{"compound": "tremolite (Ca2Mg5Si8O24H2)", "observed": "volume 11.04 Å³/atom (diffraction)", "method": "r²SCAN0", "volume per atom [Å³ per atom]": 10.9}